[r²SCAN-L] NbTiMoCo in P4mm: density of states within about 0.4 eV of the Fermi energy = 0.913 states/eV per atom
[PBEsol] In2Te in C2/m: density of states within about 0.4 eV of the Fermi energy = 0.423 states/eV per atom
[r2SCAN] BaSiGe in P2/m, No. 10, m/n superlattice, m = 1, n = 1 (remark: doubtful: two programs disagree under PBEsol): index of refraction n for 589 nm light = 3.748
[HSE06] Ga2RuNiSc2 in Pmma, No. 51, m/n superlattice, m = 2, n = 2: calculated E_gap = 0.00 eV
[MACE-MPA-0+D3(BJ) (machine-learned potential)] AuO in C2/m, No. 12: volume per atom = 15.3 Å^3/atom
[PET-OMAD-S (machine-learned potential)] chalcopyrite GaCuS2 in I-42d, No. 122: volume per atom = 18.3 Å^3/atom [measured: volume 18.72 Å³/atom (diffraction)]
[r2SCAN] Zr3Hf3Ge2N in P31m, No. 157, m/n superlattice, m = 1, n = 1: volume per atom = 20.1 Å^3/atom
[HSE06] rutile SnO2: lattice parameter a = 4.760 Å, c-axis length = 3.193 Å, crystallographic density D_x = 6.920 g cm⁻³, mean NN distance = 2.060 Å, mean nearest-neighbour (NN) distance of tin for a coordination number of 6 = 2.061 Å [measured: a = 4.738, c = 3.187 Å (tetragonal), density 6.99 g/cm³]
[vdW-DF-C09] ZrHfSi2Se8 in I-4, No. 82: density of states within about 0.4 eV of the Fermi energy = 0.166 states/eV per atom
[r2SCAN] GaNi2SiGe2 in P1, No. 1: calculated E_gap = 0.00 eV
[HSE06] NiAs-type ScTe: density of states within about 0.4 eV of the Fermi energy = 0.519 states/eV per atom
[SOGGA] Ti2CaSrO6 in P4/mmm, No. 123, m/n superlattice, m = 1, n = 1: median optical transition energy = 5.616 eV
[MS-B86bl] Pt2TiSe6 in R-3, No. 148 (remark: doubtful: it includes the strain energy of another functional's geometry): ΔE_f = -0.54 eV per atom
[SevenNet-l3i5 (machine-learned potential)] Pt2InGaSi2 in P21/m, 2 + 2 superlattice: ΔE_f = -0.50 eV per atom
[PBEsol] RhSnS in P21/c: ΔE_f = -0.63 eV per atom
[SOGGA11] Pd2B in I4/mcm, No. 140: ΔE_f = -0.07 eV per atom
[PET-MAD-S 1.6+D3(BJ) (machine-learned potential)] ZnCdAs4 in F222, 1 + 1 superlattice: Θ_D (elastic) = 247.2 K
[PET-OMat-S (machine-learned potential)] ZnRuMg in Amm2, No. 38: volume per atom = 15.1 Å^3/atom
[r2SCAN] PdCuTe2Se2 in P2, 2 + 2 superlattice: density of states within about 0.4 eV of the Fermi energy = 0.496 states/eV per atom
[PBEsol] CdHgSTe in R3m, No. 160: calculated E_gap = 0.00 eV
[HSE06] GdKSeS in P2/m, No. 10: largest local magnetic moment (spin contribution) = 7.020 Bohr magnetons
[PET-OMat-S (machine-learned potential)] Fe3CoPt2 in P2/m: isotropic shear modulus μ (Hill approximation) = 73.70 GPa, Young's modulus (Voigt–Reuss–Hill average) = 197.4 GPa, ω_max(Γ) of the simulation cell = 257.4 cm⁻¹, Poisson's ratio (Voigt–Reuss–Hill average) = 0.339, speed of sound (longitudinal, polycrystalline) = 4.836 km/s, aggregate shear-wave velocity V_S = 2.385 km/s
[PBEsol] AgPN2 in I-42d: m_e* = 0.46 m_e
[PBEsol] Pd2Ti2SiGe in P21/m, No. 11, m/n superlattice, m = 2, n = 2: isotropic shear modulus μ (Hill approximation) = 86.46 GPa, Young's modulus (Voigt–Reuss–Hill average) = 222.8 GPa, ω_max(Γ) of the simulation cell = 403.3 cm⁻¹, Poisson's ratio (Voigt–Reuss–Hill average) = 0.289, speed of sound (longitudinal, polycrystalline) = 6.168 km/s, aggregate shear-wave velocity V_S = 3.362 km/s